At the r²SCAN level, triclinic Na<sub>2</sub>Cu<sub>2</sub>Si<sub>4</sub>O<sub>11</sub>·2H<sub>2</sub>O (P-1) shows a V/N of 10.8 Å3/atom. In experiments on it, the volume is 10.85 Å³/atom (293 K, diffraction). According to r²SCAN+rVV10, tetragonal YBi<sub>2</sub>Cu<sub>2</sub>O<sub>4</sub>Se<sub>2</sub> (I4/mmm) has a V/N of 16.6 Å3/atom. As measured, it has a volume of 16.58 Å³/atom (diffraction). According to r²SCAN, rhombohedral LiGdSe<sub>2</sub> (R-3m) has a V/N of 23.7 Å3/atom. According to r²SCAN, hexagonal CsLi(NH<sub>2</sub>)<sub>2</sub> (P6<sub>2</sub>22) has a V/N of 12.0 Å3/atom. According to r²SCAN, triclinic Na<sub>2</sub>HPO<sub>4</sub>·H<sub>2</sub>O (P-1) has a V/N of 10.0 Å3/atom. According to r²SCAN, Ba2InO3Cl (P4/nmm) has a V/N of 19.3 Å3/atom. At the r²SCAN level, CaIn2O4 (Cmcm) shows a V/N of 12.6 Å3/atom. At the r²SCAN level, RhNaK$_2$F$_6$ (Fm-3m) shows a V/N of 14.4 Å3/atom. In the lab, RhNaK2F6 (Fm-3m) shows a volume of 14.62 Å³/atom (diffraction).